DFT results

formula	space group	system	functional	remark	result	experiment
Na₆CdSn₂	C2/m	(100) biaxial strain, ε = -1%	AM05	-	density of states within about 0.2 eV of the Fermi energy 0.159 states/eV per atom	-
PdCo₃GeSi₃	R3	-	optB88-vdW	-	density of states within about 0.2 eV of the Fermi energy 0.453 states/eV per atom	-
Fe2Co3Ga	Cmmm	-	PBEsol	-	density of states within about 0.2 eV of the Fermi energy 0.457 states/eV per atom; spin polarisation near the Fermi level -11.34 %; maximum site-projected spin moment 2.740 μ_B	-
BaAu₂Al₂	P4/nmm	pressure: 1 GPa	TM	-	density of states within about 0.2 eV of the Fermi energy 0.609 states/eV per atom	-
Sc₅BiSe₄	Immm	-	r2SCAN	-	density of states within about 0.2 eV of the Fermi energy 0.562 states/eV per atom; Voigt–Reuss–Hill shear modulus 42.84 GPa; VRH Young's modulus 109.2 GPa; ν_VRH 0.274; polycrystalline longitudinal sound velocity 4.904 km/s; shear sound speed (polycrystalline) 2.734 km/s	-
ZrIn₆	Fm-3m	-	MS2	-	density of states within about 0.2 eV of the Fermi energy 0.518 states/eV per atom	-
LaYZn₂Ga₂	P-3m1	-	r2SCAN	-	density of states within about 0.2 eV of the Fermi energy 0.442 states/eV per atom	-
Ni₇GaAs₂	I4/mmm	(001) biaxial strain, ε = +2%	revTPSS	-	density of states within about 0.2 eV of the Fermi energy 0.560 states/eV per atom	-
Ce₃Ni₂B₂N₃	I4/mmm	(001) biaxial strain, ε = -1%	PBEsol	-	density of states within about 0.2 eV of the Fermi energy 1.001 states/eV per atom; strain energy Es 2.712 meV per atom; average of the two in-plane principal stresses (tension taken as positive) -3.883 GPa	-
Sc3Zr3VBi2	P-62m	-	r2SCAN+SOC	-	density of states within about 0.2 eV of the Fermi energy 0.882 states/eV per atom	-
VCd3	Pm-3m	-1.5% uniaxial strain along [110], other dimensions held	BEEF-vdW	not the ground state	density of states within about 0.2 eV of the Fermi energy 0.810 states/eV per atom; average band velocity magnitude at EF 4.039 10⁵ m/s; spin polarisation near the Fermi level 27.86 %; maximum site-projected spin moment 2.631 μ_B; strain energy Es 1.480 meV per atom; σ (uniaxial, tension positive) -1.545 GPa	-
ZrNb₂Ti₃Ge₂Si	Amm2	(010) biaxial strain, ε = +1.2%	rMS-RPBEl	-	density of states within about 0.2 eV of the Fermi energy 0.331 states/eV per atom	-
YAu2InAl	P4/nmm	-	PBEsol	doubtful	density of states within about 0.2 eV of the Fermi energy 0.433 states/eV per atom	-
Ti₃GeO	Cmcm	-	PBEsol	-	density of states within about 0.2 eV of the Fermi energy 0.569 states/eV per atom	-
Nb3WAl2C2	P3m1	-	r2SCAN	-	density of states within about 0.2 eV of the Fermi energy 0.349 states/eV per atom; Voigt–Reuss–Hill shear modulus 124.6 GPa; VRH Young's modulus 308.0 GPa; stiffness matrix element C11 340.0 GPa; stiffness matrix element C12 95.86 GPa; stiffness matrix element C13 140.2 GPa	-
gamma-TiCu	P4/nmm	-	r2SCAN	-	density of states within about 0.2 eV of the Fermi energy 0.583 states/eV per atom; average band velocity magnitude at EF 3.896 10⁵ m/s	-
URhIn	P-62m	-	N12	-	density of states within about 0.2 eV of the Fermi energy 2.026 states/eV per atom; spin polarisation near the Fermi level 53.12 %; maximum site-projected spin moment 2.009 μ_B	-
NbMo₇	P4/mmm	pressure: 10 GPa	MS0	-	density of states within about 0.2 eV of the Fermi energy 0.497 states/eV per atom	-
Mo3Nb7	C2/m	-	HISS	-	density of states within about 0.2 eV of the Fermi energy 0.807 states/eV per atom	-
Co₅RhPt₂	P3m1	-	r2SCAN	-	density of states within about 0.2 eV of the Fermi energy 0.787 states/eV per atom; spin polarisation near the Fermi level -56.09 %	-
Y2WMoSi2C	Cm	-1% uniaxial strain along [001]	SOGGA11	-	density of states within about 0.2 eV of the Fermi energy 0.284 states/eV per atom; strain energy Es 0.993 meV per atom; σ (uniaxial, tension positive) -1.592 GPa	-
CdSnZnSe₃	P3m1	-	WC	-	density of states within about 0.2 eV of the Fermi energy 0.129 states/eV per atom	-
Ba₂CoWO₆	Fm-3m	-	PBEsol	-	density of states within about 0.2 eV of the Fermi energy 0.465 states/eV per atom; spin polarisation near the Fermi level -99.92 %; maximum site-projected spin moment 2.587 μ_B	ordered moment = 2 μB (cubic double perovskite, rock-salt ordered, powder, for Co, 2 K, neutron diffraction)
CaLaGeSn	Amm2	-	PBEsol	-	density of states within about 0.2 eV of the Fermi energy 0.661 states/eV per atom; average band velocity magnitude at EF 3.102 10⁵ m/s; Voigt–Reuss–Hill shear modulus 32.91 GPa; VRH Young's modulus 82.67 GPa; ν_VRH 0.256; polycrystalline longitudinal sound velocity 4.249 km/s	-